Computed values

BEEF-vdW predicts that Ir5LiAl4 (P4/mmm) has a heat of formation of -0.82 eV atom⁻¹. SOGGA gives CdHgZn2S4 (P-42m) (shear strain of +5.4% between the [110] and [001] directions) an energy difference ΔE with respect to the unstrained lattice of 6.534 meV atom⁻¹ and a shear stress τ of 1.781 GPa. DFT-r2SCAN gives InAl3N2As2 (P3m1) (pressure: 20 GPa) (remark: without LO-TO splitting) an ω_max(Γ) of 797 cm⁻¹. GFN1-xTB (tight binding) gives SC16 GaAs (Pa-3) a frequency of the lowest Γ-point optical mode (negative values denote imaginary frequencies) of 52.93 cm⁻¹. DFT-PBEsol predicts that B4P2AsSb (Amm2) (remark: doubtful) has an average ε∞ of 10.31 and a direction-averaged n(0) of 3.211. DFT (LDA) gives Cs2SeF2Br3Cl (Fmm2) (remark: doubtful: the cell and its end members may not have kept one structure) an enthalpy of mixing ΔH_mix from the I4/mmm end members Cs2SeF2Cl4 and Cs2SeF2Br4 of 2.603 meV atom⁻¹. DFT-HSE06 gives SnVS3Se (P3m1) (at the lattice parameters of SnTaS3Se) a N(E) within ~0.2 eV of EF of 0.059 states/eV per atom, a DOS spin polarization near EF of 20.71 % and a largest on-site spin moment of 1.185 Bohr magnetons. optB88-vdW gives Ni2Co3Pd (P-6m2) (-0.5% biaxial strain in the (11-20) plane) a N(E) within ~0.2 eV of EF of 1.104 states/eV per atom, a DOS spin polarization near EF of -71.37 % and a largest on-site spin moment of 1.749 Bohr magnetons. SevenNet-0 (machine-learned potential) predicts that Hf8Ga2SiGe (P422) has a mean atomic volume of 19.5 Å³/atom. DFT-PBEsol gives InGaN2 (R-3m) (+1.6% (10-10) biaxial strain) (remark: without LO-TO splitting) an ω_max(Γ) of 551 cm⁻¹. WC predicts that Li3Sc3Ag3Al2Ga (Imm2) has a computed band-gap energy of 0.00 eV. BEEF-vdW predicts that Zr2RuZn2 (I4/mmm) has a mean atomic volume of 17.9 Å³/atom. HSE12 predicts that Pt2SSeTe2 (Cm) has a N(E) within ~0.4 eV of EF of 0.191 states/eV per atom. DFT-r2SCAN predicts that CaMg5Se6 (C2/m) (remark: without LO-TO splitting) has an ω_max(Γ) of 318 cm⁻¹. PET-OMAD-S (machine-learned potential) gives Pd3In (Pm-3m) (+2% uniaxial strain along [001]) an energy difference ΔE with respect to the unstrained lattice of 1.135 meV atom⁻¹ and a uniaxial stress σ (positive in tension) of 1.259 GPa. DFT-r2SCAN gives Cu2AuBiSe4 (I-42m) a heat of formation of -0.14 eV atom⁻¹. PET-OMAD-S+D3(BJ) (machine-learned potential) predicts that sphalerite-type cadmium telluride has a mean κ_lat (T = 300 K) of 5.886 W/(m K) and an average lattice thermal conductivity of the isotopically pure crystal at 300 K of 6.029 W/(m K). When it is measured, the thermal conductivity is 7.5 W/(m K) (300 K). DFT-HSE06 gives RhPtCu2Te8 (C2/m) a computed band-gap energy of 0.00 eV. SevenNet-0 (machine-learned potential) predicts that Rh2CuSi2 (P4/mbm) has a second-order elastic constant C11 of 176.8 GPa, a second-order elastic constant C12 of 241.4 GPa, a second-order elastic constant C13 of 169.1 GPa, a second-order elastic constant C33 of 269.5 GPa and a second-order elastic constant C44 of 39.20 GPa. DFT-r2SCAN predicts that Mg2HfZrAu4 (P4/mmm) has a ρph(300 K) in the ab plane of 26.67 μΩ-cm, a ρc (phonon-limited, 300 K) of 26.70 μΩ-cm, a λe-ph of 0.682 and an average distance an electron travels between collisions at 300 K of 4.777 nm. DFT-PBEsol gives Ga3In2As4Sb (Cm) a frequency of the lowest Γ-point optical mode (negative values denote imaginary frequencies) of 46.78 cm⁻¹. DFT-r2SCAN gives Be2Zn4S2Te3Se (C2) a mean atomic volume of 22.4 Å³/atom. PBEsol+D4 gives GaAlNAs (Pmn21) a mean atomic volume of 15.7 Å³/atom. MACE-MPA-0 (machine-learned potential) predicts that Si2CGe (Fmm2) (uniaxial strain ε = -2.4% along [001]) has a mean atomic volume of 16.1 Å³/atom. r2SCAN+D3(BJ) gives H3F2 (P1) (pressure: 4.5 GPa) (remark: without LO-TO splitting) an ω_max(Γ) of 4465 cm⁻¹. r2SCAN+D3(BJ) gives TiS3 (titanium trisulfide) (Cmcm) (+0.75% (010) biaxial strain) (remark: without LO-TO splitting) an ω_max(Γ) of 572 cm⁻¹. Experiment gives unstrained TiS3 (type B, P21/m) a highest zone-centre phonon of 559 cm⁻¹ (Ag diatomic stretching mode, Raman scattering). rev-vdW-DF2 predicts that Y4RuNi3 (P4/mmm) has a heat of formation of -0.42 eV atom⁻¹. DFT-HSE06 gives ScSbSe (P4/nmm) (uniaxial strain ε = +4.5% along [001]) (remark: without LO-TO splitting) an ω_max(Γ) of 259 cm⁻¹. DFT-r2SCAN gives PbSiO4 (P2221) a mean atomic volume of 17.7 Å³/atom. HISS predicts that c-boron nitride (+3.6% strain along [001], no Poisson relaxation) has a computed lowest direct bandgap of 11.31 eV, an energy difference ΔE with respect to the unstrained lattice of 19.95 meV atom⁻¹ and a uniaxial stress σ (positive in tension) of 30.48 GPa. In the lab, BN (hexagonal (h-BN), P63/mmc) shows a smallest direct gap of 6.4 eV (film, 300 K, photocurrent spectroscopy). DFT-PBEsol gives ZnGa2STe2Se (P1) (+1.6% (100) biaxial strain) (remark: without LO-TO splitting) an ω_max(Γ) of 307 cm⁻¹. DFT (LDA) predicts that Co2NiAl3 (C2/m) (-3% (001) biaxial strain) has a computed band-gap energy of 0.00 eV.